Sr2HfTiO6 (space group P4/mmm) | DFT (PBEsol) | average volume per atom: 12.8 A^3/atom
Al₄MoTi (space group No. 38) | DFT (PBE) | average volume per atom: 15.5 A^3/atom
Y2InGaO6 (space group R3) | MACE-MPA-0+D3(BJ) (machine-learned potential) | K0: 155 GPa
ZnMg₂Cl₆, nanosheet | DFT (PBE) | lattice parameter a: 3.639 angstrom | cell length b: 18.89 angstrom | average nearest-neighbor distance: 2.503 angstrom | thickness excluding van der Waals radii: 2.764 angstrom
AuTe₂I (space group No. 51), biaxially strained by +1.2% in the (001) plane | PET-OMat-S (machine-learned potential) | average volume per atom: 32.6 A^3/atom; vs experimental value: unstrained AuTe2I (Pmma): volume = 30.24 Å³/atom (diffraction)
Ni₄SiPd₃ (space group No. 6) | DFT (PBEsol) | net magnetization: 0.13 μB per atom
Mo₂WNb (space group No. 6), biaxially strained by -3% in the (001) plane | DFT (PBE) | calculated E_gap: 0.00 eV
LiBaF3 (space group Pm-3m), +3% shear strain between [110] and [001] | MACE-MPA-0+D3(BJ) (machine-learned potential) (remark: without LO-TO splitting) | ω_max(Γ): 383 cm^-1
Ni₃Mn₄TlO₁₂ (space group No. 204) | r2SCAN meta-GGA | highest spin moment of any atom: 3.240 μB
Ca2O (space group R-3m) | PBE+D3(BJ) | average volume per atom: 21.0 A^3/atom
Ti₃MgSr₄O₁₀ (space group No. 119) | DFT (PBE) (remark: doubtful: it includes the strain energy of another functional's geometry) | relative energy vs. the Cm polymorph: 87.15 meV atom⁻¹
δ-zirconium dihydride | DFT (PBE) | formation energy from the elements: -0.58 eV atom⁻¹; vs experimental value: ZrH2 (I4/mmm): formation enthalpy = -164 kJ/mol, or -0.567 eV/atom (298 K, calorimetry)